Calculated properties

Task: estimate the optB86b-vdW result for Ge<sub>2</sub>As<sub>2</sub>O [Cmc2<sub>1</sub>, No. 36].
Answer: calculated smallest valence-to-conduction band gap at the same k-point 0.754 eV

Task: estimate the ωB97X result for CoCs<sub>2</sub>S<sub>2</sub>F [P-3m1, No. 164].
Answer: calculated smallest valence-to-conduction band gap at the same k-point 6.861 eV

Q: What does HSE06 give for Al<sub>2</sub>CS [P-4m2, No. 115] (strained +2.25% in shear between [001] and [110])?
A: The calculated smallest valence-to-conduction band gap at the same k-point is 2.282 eV.

Q: What does MVS give for MgTe [R-3m, No. 166] (-3% strain applied along the [11-20] axis)?
A: The calculated smallest valence-to-conduction band gap at the same k-point is 3.361 eV.
In experiments on unstrained MgTe (F-43m), the band gap is 3.6 eV.

Q: What does HSE06 give for GeS<sub>2</sub> [I4<sub>1</sub>/amd, No. 141]?
A: The calculated smallest valence-to-conduction band gap at the same k-point is 1.842 eV.

Task: estimate the HSE06 result for ordered Mg<sub>0.2</sub>Zn<sub>0.8</sub>S<sub>0.2</sub>Se<sub>0.8</sub> [I-4m2, No. 119] (-2% strain applied along the [001] axis).
Answer: calculated smallest valence-to-conduction band gap at the same k-point 2.674 eV, strain-induced change in total energy 1.345 meV/atom and longitudinal stress in uniaxial tension (+) or compression (−) -0.908 GPa

Task: estimate the r2SCAN+D4 result for ordered SrAgP<sub>0.5</sub>As<sub>0.5</sub> [P-6m2, No. 187] (at 1 GPa).
Answer: calculated smallest valence-to-conduction band gap at the same k-point 0.406 eV

Task: estimate the PBEsol result for NaAsS<sub>2</sub> [Pm, No. 6].
Answer: calculated smallest valence-to-conduction band gap at the same k-point 0.599 eV
As measured, NaAsS2 (P21/c) has a band gap of 2.23 eV.

Task: estimate the DSH result for CrBiO<sub>3</sub> [R3c, No. 161].
Answer: calculated smallest valence-to-conduction band gap at the same k-point 4.168 eV and maximum local spin moment 2.636 μ_B
Experimentally, CrBiO3 (C2/c) has an ordered moment of 2.55 μB (for Cr, by neutron diffraction).

Q: What does r2SCAN+D4 give for ordered InP<sub>0.6</sub>Sb<sub>0.4</sub> [I-4m2, No. 119]?
A: The calculated smallest valence-to-conduction band gap at the same k-point is 0.274 eV.

Q: What does r2SCANh+SOC give for Pb<sub>2</sub>Cd<sub>3</sub>STe<sub>4</sub> [R3m, No. 160]?
A: The calculated smallest valence-to-conduction band gap at the same k-point is 0.891 eV.

Q: What does HSE06 give for PtTe<sub>2</sub> [Fd-3m, No. 227]?
A: The calculated smallest valence-to-conduction band gap at the same k-point is 0.961 eV.
Measurements on PtTe2 (1T monolayer, P-3m1) find a band gap of 0.51 eV (monolayer, film, scanning tunneling spectroscopy).

Task: estimate the HISS+SOC result for GaAl4As2N3 [C2] (on the lattice of GaAl4P2N3).
Answer: calculated smallest valence-to-conduction band gap at the same k-point 2.559 eV

Q: What does LDA give for In2Te5 [C2/m]?
A: The calculated smallest valence-to-conduction band gap at the same k-point is 0.987 eV.

Task: estimate the DD-r2SCANH result for ZnCu<sub>2</sub>SiS<sub>2</sub>Se<sub>2</sub> [Fmm2, No. 42] (-3% isotropic strain within the (001) plane).
Answer: calculated smallest valence-to-conduction band gap at the same k-point 2.318 eV

Task: estimate the GW (G0W0 from HSE06) result for B<sub>3</sub>N<sub>2</sub>P [Imm2, No. 44] (+1.2% isotropic strain within the (100) plane).
Answer: calculated smallest valence-to-conduction band gap at the same k-point 1.841 eV

Q: What does HSEsol give for HgCuAgSiTe<sub>4</sub> [I-4, No. 82]?
A: The calculated smallest valence-to-conduction band gap at the same k-point is 0.732 eV and the hole effective mass m<sub>h</sub>* harmonically averaged over directions is 0.178 mₑ.

Task: estimate the DD-r2SCANH result for Ga<sub>2</sub>S<sub>3</sub> [Fddd, No. 70].
Answer: calculated smallest valence-to-conduction band gap at the same k-point 1.792 eV
Experimentally, Ga2S3 (Cc) has a band gap of 3.2 eV.

Task: estimate the r2SCAN result for InAgAt<sub>4</sub> [I-4, No. 82].
Answer: calculated smallest valence-to-conduction band gap at the same k-point 1.671 eV

Task: estimate the HSE06 result for Be<sub>2</sub>PN<sub>3</sub> [Cmc2<sub>1</sub>, No. 36].
Answer: calculated smallest valence-to-conduction band gap at the same k-point 6.489 eV

Q: What does MGGAC give for Al2BP2As [I-4m2] (-1.6% biaxial strain in the (001) plane)?
A: The calculated smallest valence-to-conduction band gap at the same k-point is 1.659 eV.

Task: estimate the HSE06 result for AlCuSe<sub>2</sub> [P4<sub>2</sub>/m, No. 84] (+0.75% isotropic strain within the (001) plane).
Answer: calculated smallest valence-to-conduction band gap at the same k-point 4.083 eV, strain-induced change in total energy 0.120 meV/atom and average in-plane stress (tensile positive) 0.088 GPa
When unstrained AlCuSe2 (I-42d) is measured, the band gap is 2.7 eV.

Q: What does HSE06 give for CsO [Cmce, No. 64] (+1.5% strain applied along the [010] axis)?
A: The calculated smallest valence-to-conduction band gap at the same k-point is 3.258 eV.

Q: What does DSH give for Al<sub>4</sub>GeO<sub>8</sub> [C2/m, No. 12] (+1% strain applied along the [100] axis)?
A: The calculated smallest valence-to-conduction band gap at the same k-point is 8.070 eV.